{"compound": "Ag3LiCl4", "space_group": "#221", "method": "MACE-MPA-0+D3(BJ) (machine-learned potential)", "mean atomic volume [Å3/atom]": 20.4}
{"compound": "scheelite WCaO4", "method": "PET-OMAD-S (machine-learned potential)", "mean atomic volume [Å3/atom]": 12.8, "lab value": "volume = 13.04 Å³/atom (298 K, diffraction)"}
{"compound": "ordered Zr0.25Hf0.25Ti0.5O2", "space_group": "#3", "method": "GGA-PBE", "mean atomic volume [Å3/atom]": 13.0}
{"compound": "Al2Ru6Nb3Ti", "space_group": "#164", "method": "PET-OMat-S (machine-learned potential)", "mean atomic volume [Å3/atom]": 15.1}
{"compound": "ordered InTe0.25Se0.5S0.25", "space_group": "#6", "method": "PBE+D3(BJ)", "mean atomic volume [Å3/atom]": 30.3}
{"compound": "HfSnGeSiO8", "space_group": "Pmmm", "method": "MACE-MPA-0 (machine-learned potential)", "mean atomic volume [Å3/atom]": 10.9}
{"compound": "Sn3Ge4C3", "space_group": "Cm", "method": "GGA-PBE", "mean atomic volume [Å3/atom]": 19.0}
{"compound": "Ag3PS4", "space_group": "#31", "method": "GGA-PBEsol", "mean atomic volume [Å3/atom]": 20.6, "lab value": "volume = 21.32 Å³/atom (diffraction)"}
{"compound": "CuI", "space_group": "#156", "method": "PBE+D3(BJ)", "mean atomic volume [Å3/atom]": 25.8, "lab value": "CuI (F-43m): volume = 29.08 Å³/atom (diffraction)"}
{"compound": "PtNa2H4", "space_group": "#139", "method": "r2SCAN meta-GGA", "mean atomic volume [Å3/atom]": 12.8, "lab value": "volume = 13.49 Å³/atom (diffraction)"}
{"compound": "Sc2AlInN4", "space_group": "Pmm2", "method": "DFT-LDA", "mean atomic volume [Å3/atom]": 10.6}
{"compound": "chloromagnesite (MgCl2)", "method": "PET-MAD-S 1.6+D3(BJ) (machine-learned potential)", "mean atomic volume [Å3/atom]": 22.1, "lab value": "volume = 21.88 Å³/atom (diffraction)"}
{"compound": "GaInAlTe2S2", "space_group": "#6", "method": "PET-OMat-S (machine-learned potential)", "mean atomic volume [Å3/atom]": 28.2}
{"compound": "TiSi2O6", "space_group": "#5", "method": "revPBE", "mean atomic volume [Å3/atom]": 15.9}
{"compound": "InAlPBi", "space_group": "#160", "method": "SevenNet-0 (machine-learned potential)", "mean atomic volume [Å3/atom]": 30.1}
{"compound": "CuScAsCl", "space_group": "R3m", "method": "PBE+D3(BJ)", "mean atomic volume [Å3/atom]": 22.0}
{"compound": "Na4MgCdCl8", "space_group": "P2/m", "method": "GGA-PBEsol", "mean atomic volume [Å3/atom]": 22.5}
{"compound": "HfZrC2", "space_group": "P-6m2", "method": "MACE-MPA-0 (machine-learned potential)", "mean atomic volume [Å3/atom]": 12.8}
{"compound": "PbSn3Si4C5Ge3", "space_group": "#6", "method": "r2SCAN meta-GGA", "mean atomic volume [Å3/atom]": 17.3}
{"compound": "SbSeI", "space_group": "#62", "method": "PBE+D3(BJ)", "mean atomic volume [Å3/atom]": 30.7, "lab value": "volume = 31.15 Å³/atom (diffraction)"}
{"compound": "GeSi4", "space_group": "Cm", "method": "SevenNet-l3i5 (machine-learned potential)", "mean atomic volume [Å3/atom]": 21.0}
{"compound": "CaMg2", "space_group": "P63/mmc", "method": "MEAM (force field)", "mean atomic volume [Å3/atom]": 27.2, "lab value": "volume = 28.74 Å³/atom (293 K, diffraction)"}
{"compound": "Pd3Ir", "space_group": "#11", "method": "MACE-MPA-0 (machine-learned potential)", "mean atomic volume [Å3/atom]": 15.0}
{"compound": "1T-HfSe2", "method": "PBE+D3(BJ)", "mean atomic volume [Å3/atom]": 24.2}
{"compound": "BiSb3Se2Te4", "space_group": "#6", "method": "SevenNet-0 (machine-learned potential)", "mean atomic volume [Å3/atom]": 32.5}
{"compound": "NiCo2FeB2", "space_group": "#42", "method": "GGA-PBEsol", "mean atomic volume [Å3/atom]": 8.5}
{"compound": "vacancy-ordered double perovskite PtCs2Br6", "space_group": "#225", "method": "r2SCAN+D3(BJ)-ATM", "mean atomic volume [Å3/atom]": 33.8}
{"compound": "zinc-blende AlP", "space_group": "#216", "method": "PBEsol+D3(BJ)", "mean atomic volume [Å3/atom]": 20.0}
{"compound": "Pb2ZrTiO6", "space_group": "P4mm", "method": "PBEsol+U", "mean atomic volume [Å3/atom]": 13.5}
{"compound": "Ga6PAs5", "space_group": "#8", "method": "SevenNet-l3i5 (machine-learned potential)", "mean atomic volume [Å3/atom]": 23.2}
{"compound": "SnTiS4", "space_group": "#12", "method": "DFT-LDA", "mean atomic volume [Å3/atom]": 19.7}
{"compound": "ordered In0.5Ga0.5As", "space_group": "#8", "method": "GGA-PBE", "mean atomic volume [Å3/atom]": 26.7}